Calculated properties

compound	space group	case	functional	remark	result	experiment
rhombohedral GaAl$_{4}$PAs$_{4}$	R3m, No. 160	neutral vacant As site (site 3 of 4), 40-atom cell, from the pure elements	PET-OMat-S (machine-learned potential)	-	defect formation energy 3.61 eV	-
epsilon-FeSi	P213	(001) surface, 15.6 Å film	GGA-PBE	doubtful	work function φ 4.56 eV	-
Al	I4/mmm	-	GGA-PBE	-	volume per atom 16.4 A^3/atom	Al (Fm-3m): volume = 16.60 Å³/atom (diffraction)
TiO$_{2}$(B)	-	(110) facet, 10.7 Å film	GGA-PBE	-	specific surface energy 0.57 J/m^2	TiO2 (rutile, P42/mnm): mean surface energy = 2.2 J/m² (calorimetry)